{"compound": "epsilon-Ag3Sn", "space_group": "Pmmn", "system": "+1.5% uniaxial strain along [010]", "method": "r²SCAN", "lowest optical phonon frequency at Γ (imaginary shown as negative) [cm⁻¹]": 62.15}
{"compound": "barium silicide (BaSi₂)", "space_group": "P4₃32, no. 212", "system": "+0.5% uniaxial strain parallel to [001]", "method": "HSE06", "lowest optical phonon frequency at Γ (imaginary shown as negative) [cm⁻¹]": 56.18}
{"compound": "Cs₂SrMnI₆", "space_group": "Fm3̄m, no. 225", "method": "HSE06", "calculated band gap [eV]": 3.7}
{"compound": "TiNbZn₆", "space_group": "P4/mmm, no. 123", "method": "HSE06", "near-Fermi-level density of states (DOS, window half-width ≈ 0.2 eV) [states/eV per atom]": 0.446}
{"compound": "YCo2Sn", "space_group": "Fm-3m", "method": "HSE06", "remark": "doubtful", "B0 [GPa]": 90}
{"compound": "ordered In₀.₇₅Al₀.₂₅As", "space_group": "Pmm2, no. 25", "method": "r²SCAN", "unit-cell edge length a [angstrom]": 4.239, "b lattice parameter [angstrom]": 8.487, "c lattice constant [angstrom]": 5.988, "calculated density [g/cm3]": 5.173, "average nearest-neighbor distance ⟨dNN⟩ [angstrom]": 2.550}
{"compound": "ordered Hf₁.₅Zr₀.₅Al", "space_group": "P3̄m1, no. 164", "method": "MACE-MPA-0 (machine-learned potential)", "formation energy [eV atom⁻¹]": -0.3}
{"compound": "aluminium monotelluride (AlTe)", "space_group": "R3m, no. 160", "system": "P = 6 GPa", "method": "r2SCAN+D3(BJ)", "calculated band gap [eV]": 0.6}
{"compound": "Zr2Nb2SnGe", "space_group": "Cmcm", "method": "r2SCAN+SOC", "remark": "doubtful: the cell and its end members may not have kept one structure", "formation energy referenced to the I4/mmm phases of ZrNbSn and ZrNbGe [meV per atom]": 35.50}
{"compound": "Ca₂BiSbO₆", "space_group": "R3̄, no. 148", "system": "cell parameters taken from Ba₂BiSbO₆", "method": "r²SCAN", "calculated direct gap Eg,dir [eV]": 2.993}
{"compound": "L12 TiPt3", "space_group": "Pm-3m", "system": "+1% uniaxial strain along [111]", "method": "HSE06", "calculated band gap [eV]": 0.0}
{"compound": "FrLi₃S₂", "space_group": "P3̄m1, no. 164", "method": "r²SCAN", "remark": "without LO-TO splitting", "top zone-centre optical mode [cm⁻¹]": 667}
{"compound": "lithium gallium disulfide (LiGaS₂)", "space_group": "I4̄2d, no. 122", "method": "rSCAN", "formation energy [eV atom⁻¹]": -1.2}
{"compound": "NbCo₂Cu", "space_group": "Fm3̄m, no. 225", "system": "+1.5% biaxial strain parallel to (001)", "method": "PET-OMAD-S (machine-learned potential)", "volume [Å³ per atom]": 12}
{"compound": "TaAlSi", "space_group": "Fdd2", "method": "r2SCAN+SOC", "formation energy [eV atom⁻¹]": -0.4}
{"compound": "Mg₂ZnO₃", "space_group": "Immm, no. 71", "system": "P = 8 GPa", "method": "r²SCAN", "volume [Å³ per atom]": 9}
{"compound": "ε-iron monosilicide", "space_group": "P2₁3, no. 198", "method": "r²SCAN", "volume [Å³ per atom]": 11}
{"compound": "SnSTe", "space_group": "P63mc", "system": "+2% uniaxial strain along [1-100]", "method": "r2SCAN+D3(BJ)", "volume [Å³ per atom]": 27}
{"compound": "Pd3In", "space_group": "Pm-3m", "system": "+1.5% biaxial strain in the (111) plane", "method": "r²SCAN", "remark": "without LO-TO splitting", "top zone-centre optical mode [cm⁻¹]": 190}
{"compound": "RbCO₃", "space_group": "R3̄c, no. 167", "method": "r²SCAN", "remark": "doubtful", "c lattice constant [angstrom]": 21.12}
{"compound": "Ti3Nb3C4Si2", "space_group": "P3m1", "method": "rSCAN", "near-Fermi-level density of states (DOS, window half-width ≈ 0.4 eV) [states/eV per atom]": 0.361}
{"compound": "BaAg₂Se₂", "space_group": "I4₁/amd, no. 141", "method": "Hartree-Fock", "calculated direct gap Eg,dir [eV]": 8.493}
{"compound": "BaSrAuP", "space_group": "F4̄3m, no. 216", "method": "MACE-MPA-0 (machine-learned potential)", "B0 [GPa]": 34}
{"compound": "TiCu₃S₄", "space_group": "I4̄2m, no. 121", "method": "HSE06", "near-Fermi-level density of states (DOS, window half-width ≈ 0.2 eV) [states/eV per atom]": 0.729}
{"compound": "ordered Hf₁.₅Ti₀.₅CN", "space_group": "P4mm, no. 99", "method": "MACE-MPA-0 (machine-learned potential)", "C44 [GPa]": 168.6, "Poisson's ratio νH in the Hill approximation": 0.233, "speed of sound (longitudinal, polycrystalline) [km/s]": 6.748, "transverse elastic wave velocity in the polycrystal [km/s]": 3.981, "Debye temperature ΘD from the average sound velocity [K]": 579.7}
{"compound": "K2HgSnSe4", "space_group": "I-42m", "system": "-1.5% biaxial strain in the (001) plane", "method": "PBEsol+D3(BJ)", "volume [Å³ per atom]": 25, "measured": "unstrained K2HgSnSe4 (I-42m): volume 28.27 Å³/atom (diffraction)"}
{"compound": "RbAgCaH₄", "space_group": "I4mm, no. 107", "system": "cell parameters taken from RbKCaH₄", "method": "PBEsol", "calculated band gap [eV]": 1.6}
{"compound": "Ni₃Si₂", "space_group": "R3̄m, no. 166", "method": "r2SCAN+rVV10", "volume [Å³ per atom]": 12}
{"compound": "spinel MgV₂O₄", "system": "+3% biaxial strain in (001), no Poisson relaxation", "method": "MACE-MPA-0 (machine-learned potential)", "remark": "not the ground state", "E_strain [meV per atom]": 20.95, "average in-plane stress (tensile positive) [GPa]": 9.210}
{"compound": "dipotassium monoxide (K₂O)", "space_group": "Pnma, no. 62", "method": "LDA", "calculated band gap [eV]": 2.2}
{"compound": "Zn3Al2Se6", "space_group": "R3", "method": "r2SCAN+D4", "hole eff. mass (directional harmonic avg.) [m₀]": 0.905}
{"compound": "TiTaNb₄N₆", "space_group": "P6̄m2, no. 187", "method": "PET-MAD-S 1.6 (machine-learned potential)", "remark": "without LO-TO splitting", "top zone-centre optical mode [cm⁻¹]": 678}